- Pb5S2Se2Te (R-3m): PW91 computed bandgap 0.43 eV
- delafossite CuRhO$_{2}$, (0001) plane strained biaxially by +1.2%: PBE lattice constant a 3.160 Å, lattice parameter c 17.00 Å, mass density 6.726 g cm⁻³, mean nearest-neighbour (NN) spacing 1.905 Å, shortest O–neighbor distance in the first coordination shell 1.849 Å, longest O–X distance (X = first-shell neighbor) 2.073 Å [lab value: unstrained CuRhO2 (R-3m): a = 3.08, c = 17.09 Å]